First-principles data

Calculations on ordered Mg0.5Zn0.5O in P3m1 (under an applied pressure of 6 GPa) with SevenNet-l3i5 (machine-learned potential) yield a volume of 11.8 Å3/atom.
With SevenNet-l3i5 (machine-learned potential), we obtain for hexagonal niobium diboride (+1% strain applied along the [0001] axis) a volume of 9.4 Å3/atom.
As measured, unstrained SrRuO3 (Pnma) has a volume of 12.08 Å³/atom (diffraction). Calculations on monostrontium ruthenate (SrRuO3) in I4/mcm (-1.2% biaxial strain parallel to (001)) with DFT-PBE yield a volume of 12.2 Å3/atom.
With MACE-MPA-0 (machine-learned potential), we obtain for Au2ZnO4 in I41/amd a volume of 14.7 Å3/atom.
Calculations on TiAl3 in Cmmm with DFT-PBEsol yield a volume of 15.9 Å3/atom.
Calculations on ordered PbS0.2Te0.8 in I4/mmm (under an applied pressure of 4 GPa) with DFT-PBE yield a volume of 31.2 Å3/atom.
Calculations on Hg2SSe in P3m1 (-1.2% biaxial strain in the (0001) plane) with PET-MAD-S 1.6 (machine-learned potential) yield a volume of 27.6 Å3/atom.
Calculations on ordered Ge0.1Si0.9 in R3m with MACE-MPA-0 (machine-learned potential) yield a volume of 20.7 Å3/atom.
With DFT-PBE, we obtain for Y2GaAl3N6 in Cm a volume of 13.0 Å3/atom.
Calculations on PbSi3Ge4 in P3m1 (-1.5% biaxial strain parallel to (0001)) with MACE-MPA-0 (machine-learned potential) yield a volume of 23.6 Å3/atom.
With DFT-PBE, we obtain for VTaCSi in R3m a volume of 13.0 Å3/atom.
Calculations on LiGaSSe in P3m1 (-1% biaxial strain parallel to (0001)) with PBE+D3(BJ) yield a volume of 20.6 Å3/atom.
With DFT (LDA), we obtain for V2WMoS8 in P-6m2 (-0.75% biaxial strain parallel to (0001)) (remark: doubtful) a volume of 16.1 Å3/atom.
Experimentally, TlO4Cl (F-43m) has a volume of 18.36 Å³/atom (diffraction). Calculations on TlO4Cl in F-43m with DFT-PBE yield a volume of 19.7 Å3/atom.
In experiments on unstrained LaCuOSe (P4/nmm), the volume is 18.19 Å³/atom (diffraction). Calculations on lanthanum copper oxyselenide (LaCuOSe) in P4/nmm (+2% biaxial strain parallel to (001)) with DFT-PBE yield a volume of 18.7 Å3/atom.
With PET-OMAD-S+D3(BJ) (machine-learned potential), we obtain for In9Ga3Se6TeS5 in P31m (-2% biaxial strain in the (0001) plane) a volume of 25.0 Å3/atom.
With vdW-DF-C09, we obtain for Ru2CoNiSi8 in R3m a volume of 14.1 Å3/atom.
With PET-MAD-S 1.6 (machine-learned potential), we obtain for Pb2SeTe in C2/m (P2/m order with 50% unlike pairs) a volume of 32.4 Å3/atom.
Calculations on Pb2AlNbO6 in Pmm2 (-1.5% biaxial strain parallel to (001)) with PET-MAD-S 1.6 (machine-learned potential) yield a volume of 12.2 Å3/atom.
With MACE-MPA-0 (machine-learned potential), we obtain for TiNiGeSi in Pm (+1.6% biaxial strain parallel to (001)) a volume of 14.6 Å3/atom.
With PET-OMAD-S (machine-learned potential), we obtain for In3Al2BN6 in Cm a volume of 12.0 Å3/atom.
Calculations on AlB2P3 in P3m1 (-1% strain applied along the [0001] axis) with PET-OMAD-S (machine-learned potential) yield a volume of 14.1 Å3/atom.
Calculations on FePtNi in P3m1 (+2% biaxial strain in the (0001) plane) with EAM (force field) yield a volume of 12.4 Å3/atom.
With PET-OMat-S (machine-learned potential), we obtain for ordered In1.5Ga0.5O3 in R3 (-1% biaxial strain parallel to (0001)) a volume of 12.3 Å3/atom.
Calculations on AlSn in R-3m with DFT-PBE yield a volume of 23.1 Å3/atom.
Calculations on W2MoO9 in P4/mmm (at 2 GPa) with DFT-r2SCAN yield a volume of 13.6 Å3/atom.
As measured, unstrained PbVO3 (P4mm) has a volume of 13.53 Å³/atom (300 K, diffraction). Calculations on PbVO3 in P4mm (+0.8% biaxial strain in the (110) plane) with DFT-PBEsol yield a volume of 13.5 Å3/atom.
With DFT-r2SCAN, we obtain for ZrMoN2 in P-6m2 (+0.5% biaxial strain in the (0001) plane) a volume of 12.9 Å3/atom.
With r2SCAN+rVV10, we obtain for CoPd in P-6m2 a volume of 13.0 Å3/atom.
Calculations on InGaN2 in R3m with GFN1-xTB (tight binding) yield a volume of 14.9 Å3/atom.
With revPBE, we obtain for InGa2P3 in R3 (under an applied pressure of 3 GPa) a volume of 22.5 Å3/atom.
With DFT (LDA), we obtain for YScAlN3 in P3m1 (+2.4% uniaxial strain along [1-100]) a volume of 11.1 Å3/atom.